{"formula": "monoclinic AgZnInSe3", "sg": "Cm, No. 8", "xc": "r2SCAN+rVV10", "highest hole effective mass in any crystal direction [m_0]": 22.41, "energy separation to the next band at the valence band maximum [eV]": 1.46, "closest approach in energy of the next band to the lowest conduction band in the vicinity of the CBM [eV]": 2.28, "minimum VB1–VB2 splitting over states near the VBM [eV]": 0.37, "energy separation between the CBM and the opposite-spin conduction band edge [eV]": 0.00, "splitting between the spin-up and spin-down valence band maxima [eV]": 0.00}
{"formula": "triclinic LiAsP2O7", "sg": "P-1, No. 2", "xc": "r²SCAN", "cell volume per atom [Å³ per atom]": 14}
{"formula": "Ti2NbSn", "sg": "Fm-3m", "xc": "r²SCAN", "remark": "the magnetic order is undecided", "net magnetic moment μ [μB per atom]": 0.0}
{"formula": "NaMg2PdPt2", "sg": "P4/mmm", "case": "compare: mixture", "xc": "LDA", "calculated E_g (LDA) [eV]": 0.00}
{"formula": "monoclinic MgSbSe2I", "sg": "C2/m, No. 12", "xc": "r2SCAN+rVV10", "ρ [g/cc]": 5.19, "energy relative to the most stable decomposition products [meV per atom]": -14, "crystal binding energy relative to isolated atoms [eV/atom]": 3.12}
{"formula": "rhombohedral Ti4MoC5", "sg": "R-3m, No. 166", "xc": "r2SCAN, for the best-conducting or the mean polarisation", "first plasmon energy E_p (best-conducting or mean polarisation) [eV]": 12.25}
{"formula": "hexagonal Ta3SeI7", "sg": "P6_3mc, No. 186", "xc": "rev-vdW-DF2", "cell volume per atom [Å³ per atom]": 31}
{"formula": "orthorhombic Bi2WO6", "sg": "Fmm2, No. 42", "experiment": "Bi2WO6 (Pca21): formation enthalpy = -1441 kJ/mol, or -1.659 eV/atom (oxide-melt solution calorimetry)", "xc": "r2SCAN+D4", "heat of formation [eV/atom]": -1.9}
{"formula": "tetragonal NiPt2Zn3Sn3", "sg": "I-4m2, No. 119", "xc": "r²SCAN", "cell volume per atom [Å³ per atom]": 19}
{"formula": "tetragonal Li2MgPb3", "sg": "P4/mmm, No. 123", "case": "wavelength: 413, thickness: 10", "xc": "r²SCAN", "lowest plasma energy E_p over electric-field directions [eV]": 7.85, "second-largest principal plasma energy ħω_p as a fraction of the largest": 1, "reflectance at 413 nm [%]": 50, "plasmonic quality factor −ε_1/ε_2 at 413 nm": 0.45, "L* value": 96, "a*": -6}
{"formula": "orthorhombic SrZn2", "sg": "Imma, No. 74", "case": "wavelength: 633, thickness: 10", "xc": "PBEsol", "lowest plasma energy E_p over electric-field directions [eV]": 3.52, "reflectance at 633 nm [%]": 68, "plasmonic quality factor −ε_1/ε_2 at 633 nm": 0.62, "L* value": 85, "a*": 0.00, "CIELAB b*": 4}
{"formula": "hexagonal ScZrAl", "sg": "P6_3/mmc, No. 194", "xc": "r²SCAN", "heat of formation [eV/atom]": -0.4}